Q: What does DFT (PBEsol) give for a germanium atom occupying a silicon lattice site (next to 2 Ni) in Hf3Ni2Si3 in Cmcm, orthorhombic (8.33% Ge)?
A: The density of states within about 0.4 eV of the Fermi energy is 0.480 states/eV per atom.

Task: estimate the PBE+D3 result for Bi3SbTe6 in Pm, monoclinic.
Answer: cell volume per atom 34.7 A^3/atom

Q: What does MACE-MPA-0 (machine-learned potential) give for the (0 0 1) surface of ordered WGe0.5Si1.5 in Imma, orthorhombic (12.0 Å film)?
A: The surface formation energy is 1.95 J/m^2.

Task: estimate the TPSS result for the (0 0 1) surface of B1 lutetium mononitride (9.4 Å film).
Answer: electron affinity χ 2.94 eV

Q: What does DFT (PBE) give for a neutral Cr vacancy in a sheet of CrSiTe3 (30-atom cell)?
A: The electron work function is 5.13 eV.

Task: estimate the DFT (PBE) result for LaYAl6 in P-6m2, hexagonal.
Answer: cell volume per atom 21.1 A^3/atom

Q: What does DFT (PBE) give for the (110) surface of Sr2SnBiP2 in P4mm (9.4 Å film)?
A: The density of states within about 0.2 eV of the Fermi energy is 0.417 states/eV per atom.

Q: What does WC give for Mg2AgAu in P4/mmm?
A: The density of states within about 0.4 eV of the Fermi energy is 0.287 states/eV per atom.

Q: What does WC give for Li2AuP in P63/mmc, hexagonal?
A: The density of states within about 0.4 eV of the Fermi energy is 0.082 states/eV per atom.

Q: What does DFT (PBEsol) give for a neutral vacancy on the gallium sublattice (site 6 of 6) in Ga6N5As in P3m1, trigonal (36-atom cell)?
A: The maximum host-atom displacement Δr_max is 0.351 Å.

Q: What does DFT (PBE) give for an oxygen atom occupying a carbon lattice site in Nb2SC MAX phase (1 in 8) (remark: doubtful: it includes the strain energy of another functional's geometry)?
A: The ΔE_sub is -0.55 eV.

Q: What does RPBE give for FeB-type titanium monosilicide?
A: The density of states within about 0.2 eV of the Fermi energy is 0.310 states/eV per atom.

Task: estimate the DFT (PBEsol) result for Cu3Ti-type Cu3Sn.
Answer: unit-cell parameter a 4.268 Å, b lattice parameter 5.443 Å, lattice parameter c 4.783 Å, crystal density 9.247 g/cm³, average distance from each atom to its closest neighbor 2.607 Å and minimum interatomic distance 2.578 Å
As measured, Cu3Sn (Pmmn) has a = 4.32, b = 5.49, c = 4.74 Å (diffraction, on the paper's own axes) and a density of 8.9 g/cm³ (orthorhombic Cu3Ti type).

Q: What does DFT (PBE) give for TiMoSi4 in F222, orthorhombic?
A: The cell volume per atom is 13.9 A^3/atom.

Q: What does DFT-LDA give for the (11-20) surface of KCaCO3F in P-6m2, hexagonal (10.3 Å film)?
A: The ionization energy is 6.02 eV.

Task: estimate the HSE06@PBE result for ordered Mg0.5Zn0.5O in P3m1, trigonal.
Answer: calculated E_gap 3.60 eV
In the lab, Mg0.5Zn0.5O (alloy) shows a band gap of 4.5 eV (film, metastable solid solution).

Task: estimate the DFT (PBEsol) result for a neutral N vacancy (next to 4 Sn) in GeSn5N8 in F-43m (28-atom cell).
Answer: calculated gap between the highest occupied and lowest unoccupied levels 0.000 eV

Task: estimate the DFT (PBEsol) result for the (0001) surface of hexagonal lanthanum(III) chloride in P63/m, hexagonal (10.8 Å film).
Answer: ionization energy 6.88 eV

Q: What does SevenNet-l3i5 (machine-learned potential) give for a hafnium atom occupying a titanium lattice site in titanium trialuminide in C2/m, monoclinic (1 in 6)?
A: The ΔE_sub is 0.29 eV.

Task: estimate the DFT (PBEsol) result for a sheet of In2BrCl (remark: doubtful).
Answer: electron affinity χ 2.60 eV

Q: What does DFT-LDA give for an arsenic atom occupying a selenium lattice site in palladium diselenide in Pa-3, cubic (12.5% As)?
A: The density of states within about 0.4 eV of the Fermi energy is 0.529 states/eV per atom.

Task: estimate the DFT (PBE) result for Ge2Sb2Se2Te3 in Cm, monoclinic.
Answer: formation enthalpy -0.11 eV/atom

Q: What does HSE06@PBE give for a sheet of HfZrSeS3?
A: The ionization energy is 6.54 eV.

Q: What does DFT (PBE) give for a neutral K vacancy in K2TaNbO6 in P4/mmm (30-atom cell)?
A: The average outward displacement of the defect's nearest neighbors is 0.024 Å and the maximum host-atom displacement Δr_max is 0.102 Å.